C4H10DyN3O12 (P-1): theory against experiment

Volume
- calculated, r2SCAN+rVV10: 9.4 Å³/atom
- lab: 9.94 Å³/atom (296 K, diffraction)